First-principles data

Within DFT (LDA), a freestanding sheet of Sb$_{2}$SeTe$_{2}$ (R3m, No. 160) (N = 2 layers) (remark: doubtful) is found to have an ionization potential (IP) of 4.78 eV.
the ordered In$_{0.5}$Ga$_{0.25}$Al$_{0.25}$N(11$\bar{2}$0) surface (P3m1, No. 156) (d$_{slab}$ = 6.7 Å) was studied in r2SCAN+D3(BJ), where its ionization potential (IP) equals 5.62 eV.
Within DFT-PBE, the phenacite-type trigermanium tetranitride(0001) surface (d$_{slab}$ = 6.2 Å) is found to have an ionization potential (IP) of 6.24 eV.
Within DFT (r2SCAN), the (100) surface of Cd5SSe4 (Imm2) (8.7 Å film) is found to have an ionization potential (IP) of 6.05 eV.
Within HSE06@PBE, a sheet of Al2TeSe (R3m) (3 layers) (remark: doubtful) is found to have an ionization potential (IP) of 5.65 eV.
A freestanding sheet of ordered PtTe$_{1.25}$S$_{0.75}$ was studied in HSE06@PBE (remark: doubtful), where its ionization potential (IP) equals 4.99 eV.
In the lab, CdS (P63mc) shows an ionisation energy of 7.26 eV (photoemission). Within revPBE+D3(BJ), the wurtzite cadmium monosulfide(10$\bar{1}$0) surface (P6$_{3}$mc, No. 186) (d$_{slab}$ = 7.1 Å) is found to have an ionization potential (IP) of 5.78 eV.
Within PBE+D3, the BaSeS(010) surface (Cc, No. 9) (d$_{slab}$ = 7.4 Å) is found to have an ionization potential (IP) of 3.75 eV.
the ordered Ga$_{0.2}$Al$_{0.8}$P$_{0.2}$As$_{0.8}$(11$\bar{2}$0) surface (R3m, No. 160) (d$_{slab}$ = 4.0 Å) was studied in DFT-PBE, where its ionization potential (IP) equals 5.61 eV.
the ordered Hg$_{0.5}$Zn$_{0.5}$S$_{0.5}$Se$_{0.5}$(11$\bar{2}$0) surface (P3m1, No. 156) (d$_{slab}$ = 4.0 Å) was studied in DFT-PBEsol, where its ionization potential (IP) equals 5.94 eV.
Within DFT-PBEsol, the alpha-cristobalite germanium(IV) oxide(001) surface (d$_{slab}$ = 9.1 Å) is found to have an ionization potential (IP) of 8.13 eV.
A slab cut parallel to the (111) plane of disilver oxide (film thickness ~8 Å) was studied in SCAN, where its ionization potential (IP) equals 5.16 eV.